L12 CuAu<sub>3</sub>; EAM (force field); mean atomic volume 15 Å3/atom; vs lab value: volume 17.07 Å³/atom (diffraction)
Y2Pd5Ge2 (space group P4/mmm); MACE-MPA-0 (machine-learned potential); ΔH<sub>f</sub> -0.8 eV atom⁻¹
2H-CuYO<sub>2</sub> (space group P6<sub>3</sub>/mmc), Ca on the Y site, on 1 of 8 sublattice sites; WC; calculated max. energy gap near E<sub>F</sub> 2.723 eV; calculated energy gap between occupied and unoccupied states 0.000 eV; vs lab value: undoped CuYO2 (phase not stated): optical gap 3.5 eV
Ti<sub>3</sub>Sb (space group I4/mmm), neutral vacancy on the Ti sublattice (site 2 of 2), periodic cell with 36 atoms; PBEsol+DMFT; highest long-lived on-site d-electron moment in the paramagnetic (PM) phase 0.588 μ_B; maximum instantaneous local moment of a d shell 1.758 μ_B